With PET-OMat-S (machine-learned potential), we obtain for Pb2SeTe [P4/mmm] a volume of 32.9 Å³/atom.
Calculations on GaPdRhFe [F-43m] with LDA (VWN) yield a density of states within about 0.2 eV of the Fermi level of 1.108 states/eV per atom, a mean Fermi velocity of 2.139 10⁵ m/s, a spin polarisation near the Fermi level of -70.00 % and a largest spin moment on one atom of 2.996 μB.
With DFT (r2SCAN), we obtain for Ga6AlAs6Sb [R3m] a lattice constant a of 4.057 Å, a lattice constant c of 69.57 Å, a density of 5.107 g/cm³, a mean distance to the nearest neighbour of 2.464 Å, a shortest distance from Ga to its first shell of neighbours of 2.443 Å and a longest distance from Ga to its first shell of neighbours of 2.644 Å.
With DFT (r2SCAN), we obtain for TiNbAl6 [Cmme] (at 6 GPa) a density of states within about 0.4 eV of the Fermi level of 0.279 states/eV per atom.
Calculations on RuCs2F6 [Fm-3m] with mBEEF yield a calculated band gap of 0.00 eV.
Calculations on PdPtRhCr [P4mm] (under biaxial strain of +1.5% in the (100) plane) with DFT (r2SCAN) yield a net magnetic moment of 0.00 μB/atom.
With DFT (r2SCAN), we obtain for FeCSi [C2/m] (ISPIN = 1) a lattice constant a of 7.126 Å, a lattice constant b of 2.995 Å, a lattice constant c of 5.538 Å, a density of 5.640 g/cm³ and a mean distance to the nearest neighbour of 1.873 Å.
With r2SCAN+rVV10, we obtain for C7H8Se [P21] a mean electron effective mass of 1.46 m_e.
Calculations on silver bismuth telluride [R-3m] (initially P-3m1) with PBE0 yield an energy relative to the R3m structure of -92.91 meV/atom.
Calculations on Zn2Cd4Se5Te [P3m1] with BEEF-vdW yield a formation energy of -0.58 eV/atom.
Calculations on Au6PdHf [C2/m] (C2/m-type order, 83% pairs of dissimilar atoms) with DFT (r2SCAN) yield a volume of 17.5 Å³/atom.
With DFT-PBEsol, we obtain for PbAgI3 [Cmcm] a hole mass (harmonic mean over directions) of 0.521 m_e.
With hybrid DFT (HSE06), we obtain for ZnAg2La4Mg [R-3m] a formation energy of -0.24 eV/atom.
Calculations on SnGeSc4Te8 [R3m] with PET-MAD-S 1.6 (machine-learned potential) (remark: without LO-TO splitting) yield a highest zone-center phonon frequency of 236 cm-1.
With PBE0-1/3, we obtain for ZnHg3STe3 [R3m] a calculated band gap of 1.05 eV.
Calculations on AgBaPO4 [I-4] with rSCAN yield a calculated band gap of 2.88 eV.
With TASK, we obtain for InAuMg2S4 [I-42m] (under biaxial strain of +2% in the (001) plane) a calculated band gap of 2.38 eV.
With optB88-vdW, we obtain for RhCs3F6 [R-3] (remark: doubtful: it includes the strain energy of another functional's geometry) a formation energy of -2.71 eV/atom.
With hybrid DFT (HSE06), we obtain for HgCdMg2SeTe3 [Pm] a lattice constant a of 7.393 Å, a lattice constant b of 4.529 Å, a lattice constant c of 7.823 Å, a density of 5.220 g/cm³, a mean distance to the nearest neighbour of 2.717 Å and a β of the conventional cell of 90.18 °.
With DFT-PBEsol, we obtain for HgZn3S4 [P-43m] (P-43m order) a volume of 20.7 Å³/atom.
With DFT-PBEsol, we obtain for AsGa3N4 [Pmm2] (in the unit cell of InGa3N4) a density of states within about 0.2 eV of the Fermi level of 0.162 states/eV per atom.
Calculations on In3LaMg4 [P4/mmm] with HISS yield a volume of 26.4 Å³/atom.
With MACE-MPA-0 (machine-learned potential), we obtain for Fe3Ir [Immm] a shear modulus (Hill average) of 86.97 GPa, a Young's modulus (Hill average) of 227.6 GPa, a Poisson's ratio (Hill average) of 0.308, a longitudinal speed of sound in a polycrystal of 5.189 km/s, a transverse speed of sound in a polycrystal of 2.732 km/s and an elastic Debye temperature of 388.6 K.
Calculations on Be3HgS3Te [R3m] with DFT (LDA) yield a density of states within about 0.2 eV of the Fermi level of 0.225 states/eV per atom.
With hybrid DFT (HSE06), we obtain for InScCS [P2/m] (remark: doubtful: it includes the strain energy of another functional's geometry) a formation energy of -0.54 eV/atom.
Calculations on Ac2ZnO4 [I4/mmm] with DFT (r2SCAN) yield a volume of 14.9 Å³/atom.
With TM, we obtain for In3ScS6 [R3] a calculated band gap of 1.73 eV.
Calculations on α-molybdenum ditelluride (under biaxial strain of +1.5% in the (11-20) plane) with hybrid DFT (HSE06) (remark: doubtful) yield a hole mass (harmonic mean over directions) of 1.210 m_e.
In experiments on NiCu4Si2S7 (C2) at ambient pressure, the volume is 17.69 Å³/atom (diffraction). Calculations on NiCu4Si2S7 [C2] (6 GPa) with DFT-PBEsol yield a volume of 16.1 Å³/atom.
Calculations on BiAuTe [C2/c] with hybrid DFT (HSE06) yield a volume of 29.5 Å³/atom.
Calculations on Ag2MgCl2Br2 [Cmmm] with SevenNet-0+D3(BJ) (machine-learned potential) yield a shear modulus (Hill average) of 6.94 GPa, a Young's modulus (Hill average) of 19.37 GPa, a Poisson's ratio (Hill average) of 0.396, a longitudinal speed of sound in a polycrystal of 2.974 km/s, a transverse speed of sound in a polycrystal of 1.234 km/s and an elastic Debye temperature of 143.1 K.
With DFT-PBEsol, we obtain for Ir7Fe [Fm-3m] (remark: not the ground state) a lattice constant a of 7.612 Å, a density of 21.10 g/cm³ and a mean distance to the nearest neighbour of 2.691 Å.